Simulation summary

| Compound | Symmetry | System | observed | Theory | Remark | Result |
|---|---|---|---|---|---|---|
| molysite (FeCl3) | R-3, rhombohedral | under uniaxial strain of +3% in the [11-20] direction | - | LDA | not the ground state | total magnetic moment per atom 1.22 μ_B/atom |
| Ag2InScO4 | P-3m1, trigonal | (0001) biaxial strain, ε = +2% | - | PET-MAD-S 1.6 (machine-learned potential) | - | strain energy per atom 7.456 meV/atom; ⟨σ_∥⟩ (tension positive) 4.061 GPa |
| Ni2AgSn | Fm-3m, cubic | - | - | PET-OMat-S (machine-learned potential) | - | G_VRH 26.83 GPa; Young's modulus (Voigt–Reuss–Hill average) 75.44 GPa; single-crystal elastic constant C11 139.2 GPa; single-crystal elastic constant C12 130.5 GPa; single-crystal elastic constant C44 70.00 GPa |
| ordered In0.5Ga0.5Se | - | two-dimensional structure | - | LDA | doubtful | electron affinity χ 4.25 eV |
| Ba2OSe | P3m1, trigonal | constrained to the Ba2OTe lattice | - | HSE06 | - | calculated energy band gap 2.53 eV |
| ordered Mg0.5Cd0.5 | Pm-3m, cubic | - | - | r2SCAN | - | DOS near E_F (about ±0.2 eV) 0.311 states/eV per atom; average electron speed at the Fermi level 12.88 10⁵ m/s |
| ZrNbSi2 | P21/m, monoclinic | - | - | PBE | doubtful: it includes the strain energy of another functional's geometry | ΔE_f -0.74 eV/atom |
| SrInCrO4 | I4mm | - | - | CHGNet 0.3.0 (machine-learned potential) | not the ground state | average volume per atom 12.9 Å³/atom |
| Sr2HfSnO6 | I4/m, tetragonal | - | - | r2SCAN | doubtful | harmonic mean of the directional hole effective masses 2.059 m₀ |
| MoPN3 | Amm2, orthorhombic | - | - | PBEsol | - | average volume per atom 13.2 Å³/atom |
| ordered CuGaSe0.5S0.5Te | - | two-dimensional structure | - | PBEsol | - | DOS near E_F (about ±0.2 eV) 0.228 states/eV per atom |
| CoAgSi2 | Pmc21, orthorhombic | (100) biaxial strain, ε = -3% | - | r2SCAN | - | DOS near E_F (about ±0.2 eV) 0.329 states/eV per atom |
| CaF2-type NiSi2 | - | (111) biaxial strain, ε = -1.5% | unstrained NiSi2 (Fm-3m): volume = 13.17 Å³/atom (diffraction) | CHGNet 0.3.0 (machine-learned potential) | - | average volume per atom 13.0 Å³/atom |
| Dy2Hf2O7 pyrochlore | - | under uniaxial strain of +1.5% in the [110] direction | - | PET-OMat-S (machine-learned potential) | - | strain energy per atom 2.249 meV/atom; stress along the uniaxial loading direction (positive for tension) 3.592 GPa |
| PbMgCdSn2S5 | Fmm2, orthorhombic | I4mm site ordering, fraction of unlike pairs = 0% | - | r2SCAN | doubtful: it includes the strain energy of another functional's geometry | E_rel (reference: I4mm ordering, 40% unlike pairs) 8.683 meV/atom |
| FePtNi2 | P2/m | +2.25% biaxial strain in the (010) plane | - | EAM (force field) | - | average volume per atom 11.8 Å³/atom |
| Ti2N2O | Cmc21 | -3% biaxial strain in the (100) plane, other dimensions held | - | PBEsol | - | average electron effective mass 1.24 m₀ |
| Mg7V | I4/mmm | -2.4% biaxial strain in the (110) plane | - | PBE | - | average volume per atom 21.1 Å³/atom |
| Zr2VSnSe8 | P-3m1 | - | - | r2SCAN | - | DOS near E_F (about ±0.4 eV) 0.261 states/eV per atom; spin polarization P close to the Fermi level 60.38 %; largest single-site spin moment (m_max) 1.484 Bohr magnetons |
| hcp Cu | P63/mmc, hexagonal | - | - | EAM (force field) | - | lowest Γ-point phonon frequency excluding acoustic modes (imaginary reported as negative) 99.62 cm-1 |
| SnCdTe2 | P4/mmm, tetragonal | - | - | r2SCAN | - | calculated energy band gap 0.00 eV |
| KHg2 | Imma | - | - | PBEsol | - | DOS near E_F (about ±0.2 eV) 0.519 states/eV per atom |
| ordered Zn0.25Mg0.75 | P63/mmc, hexagonal | - | - | r2SCAN | - | average volume per atom 19.5 Å³/atom |
| CuNi3 | Pm-3m, cubic | at a pressure of 8 GPa | - | PBEsol | - | average volume per atom 10.2 Å³/atom |